First-principles data

| Crystal | Space group | System | Theory | Result | measured |
|---|---|---|---|---|---|
| triclinic CeFeSi₂ | P1̄, triclinic | - | r2SCAN | electrons per atom (filled shells, Si 3p) 2.8; band centre from the Fermi level (filled shells, Si 3p) -3.34 eV | - |
| tetragonal CaFe₂O₄ (calcium ferrite) | I4₁/amd, tetragonal | - | HSE06 | sizes of the largest moments within atomic spheres (Fe) 4.07 μB | CaFe2O4 (Pnma): ordered moment = 4 μB (for Fe, 4.2 K) |
| monoclinic Ra₂Ca(BO₃)₂ | C2/m, monoclinic | - | r2SCAN | distance to the next valence band 0.02 eV | - |
| rhombohedral Na₄ZnNp₃N₈ | R3̄m, rhombohedral | - | HSE06 | computed band gap 1.93 eV | - |
| orthorhombic K₂SrF₄ | Pbam, orthorhombic | - | r2SCAN | mean Bader charge (K) 0.88 e; mean Bader charge (Sr) 1.69 e; mean Bader charge (F) -0.86 e | - |
| trigonal ordered Cs₁.₅K₀.₅MoS₄ | P3̄m1, trigonal | - | r2SCAN+rVV10 | electron mass (in the ab plane) 1.7 m_e; electron mass (along c) 3.1 m_e | - |
| TiFe2Co5 | I4/mmm | - | r2SCAN | field gradient Vzz (Ti) 0.05 ×10²¹ V/m²; field gradient's asymmetry (Ti) 0.00; quadrupole coupling size (Ti) 0.303 MHz; highest NQR line (Ti) 0.065 MHz; field gradient Vzz (Fe) -0.09 ×10²¹ V/m²; field gradient's asymmetry (Fe) 0.00 | - |
| cubic Y₂RuZn | Fm3̄m, cubic | 99Ru Mössbauer resonance | r2SCAN | isomer shift against Ru metal (Ru) 0.05 mm/s; quadrupole coupling (Ru) 0.00 mm/s | - |
| MgV3O7 | Pnma | - | r2SCAN+U | electron density of states mass 20 m_e; effective density of conduction states at 300 K 2.2e+21 per cm³; distance to the next conduction band of its spin 0.00 eV; hole density of states mass 24 m_e; effective density of valence states at 300 K 2.9e+21 per cm³; distance to the next valence band of its spin 0.00 eV | - |
| tetragonal Ba₂US₆ | P4₂/nmc, tetragonal | - | r2SCAN+rVV10 | field gradient Vzz (Ba) 6.48 ×10²¹ V/m²; field gradient's asymmetry (Ba) 0.44; quadrupole coupling size (Ba) 37.0 MHz; highest NQR line (Ba) 19.1 MHz | - |
| rhombohedral Sc₄IrAg₃ | R3̄m, rhombohedral | - | r2SCAN | wavelength (dip in reflectance) 450 nm; reflectance (dip in reflectance) 32 % | - |
| rhombohedral ordered RaSe₀.₅S₀.₅ | R3̄m, rhombohedral | - | r2SCAN+rVV10 | energy above hull 4 meV/atom; cohesive energy 4.55 eV/atom; density 6.23 g/cm³; formation energy with spin-orbit coupling -2.266 eV/atom | - |
| κ-Co₃AlC | Pm3̄m, cubic | - | r2SCAN | mean Bader basin volume (Co) 12.2 Å³; mean Bader basin volume (Al) 7.2 Å³; mean Bader basin volume (C) 7.7 Å³ | - |
| LiAg2Cl4 | Imma | - | r2SCAN | energy of formation -0.99 eV/atom | - |
| orthorhombic U₃Cu₄Ge₄ | Immm, orthorhombic | - | r2SCAN | nearest neighbours (Cu–Cu) 2.46 Å; nearest neighbours (Cu–Ge) 2.48 Å; nearest neighbours (U–Ge) 2.96 Å; nearest neighbours (U–Cu) 3.03 Å | - |
| orthorhombic LaAuSn₂ | Immm, orthorhombic | - | r2SCAN | electrons per atom (filled shells, La 5d) 2.2; band centre from the Fermi level (filled shells, La 5d) -2.58 eV; electrons per atom (filled shells, La 4f) 0.2; band centre from the Fermi level (filled shells, La 4f) -1.66 eV; electrons per atom (filled shells, Au 5d) 9.6; band centre from the Fermi level (filled shells, Au 5d) -5.55 eV | - |
| tetragonal Y₂Ir₃AuSi₄ | P4̄m2, tetragonal | - | r2SCAN | shear modulus 32.1 GPa; Young's modulus 90.6 GPa; Poisson ratio 0.41; density 10.4 g/cm³; hydrostatic bulk modulus 172 GPa; universal anisotropy index 13 | - |
| orthorhombic MgNiIr | Imma, orthorhombic | - | r2SCAN | magnetisation 0.017 T; spin polarisation at Fermi level 0.0 % | - |
| monoclinic BiAlSe | P2₁/m, monoclinic | - | r2SCAN+rVV10 | volume 29.9 Å³/atom | - |
| Y2Se2S | Immm | - | r2SCAN+rVV10 | volume 27.4 Å³/atom | - |
| trigonal K₂TiF₆ (potassium fluorotitanate) | P3̄m1, trigonal | - | r2SCAN shifted to the HSE06 gap | refractive index at 589 nm (across c) 1.54; refractive index at 589 nm (along c) 1.52 | refractive index = 1.475 (at 589 nm, in the basal plane, optical microscopy), refractive index = 1.456 (powder, at 589 nm, along c, grain immersion in white light) |
| orthorhombic LaAu₃ | Pmmn, orthorhombic | - | r2SCAN | energy of formation -0.74 eV/atom | - |
| orthorhombic LiCaSi₂ | Pnma, orthorhombic | - | r2SCAN | states at the Fermi level 0.35 per eV per atom | - |
| PdCrSe4 | C2/m | - | r2SCAN+rVV10 | field gradient Vzz (Cr) 1.41 ×10²¹ V/m²; field gradient's asymmetry (Cr) 0.47; quadrupole coupling size (Cr) 5.11 MHz; highest NQR line (Cr) 2.65 MHz | - |